Crystal, Symmetry, lab value, Functional, Volume [Å³ per atom]
NiPt₄, "I4/m, no. 87", -, r²SCAN, 14.5
ordered Mg₀.₄Cd₀.₆Te₀.₂S₀.₈, "C2, no. 5", -, r²SCAN, 26.1
Li₈MnO₆, "R3̄, no. 148", -, r²SCAN, 7.9
Tl₂GeAs₂S₆, "P3̄, no. 147", -, r2SCAN+rVV10, 23.8
Cu₂ZnGeTeS₃, "Cm, no. 8", -, r2SCAN+rVV10, 20.2
InSiS₃, "P3̄1m, no. 162", -, r2SCAN+rVV10, 21.9
Sc₅SbTe₅, "C2/m, no. 12", -, r²SCAN, 27.4
Fe7Si4O16, P21/c, -, r2SCAN+U, 11.0
orthorhombic yttrium nickelate, -, -, r²SCAN, 10.5
LiGaO2, Pna21, volume 10.75 Å³/atom (diffraction), r²SCAN, 10.7
Sc2Ti2O7, Fd-3m, -, r²SCAN, 10.7
Mg₂Fe₃Ga, "P6₃/mmc, no. 194", -, r²SCAN, 15.1